silver thioaluminate (#156), -1.6% biaxial strain in the (11-20) plane by PET-OMAD-S+D3(BJ) (machine-learned potential) → volume 17.0 Å³/atom [experiment: unstrained AgAlS2 (P3m1): volume = 18.14 Å³/atom (diffraction)]
LaYPtRh (#38) by optPBE-vdW → volume 23.5 Å³/atom
barium titanium trisulfide (#167) by LDA → volume 21.1 Å³/atom [experiment: BaTiS3 (P63/mmc): volume = 22.92 Å³/atom (diffraction)]
Mg2CdZn2O5 (#166), +0.75% uniaxial strain along [1-100] by r²SCAN → volume 10.3 Å³/atom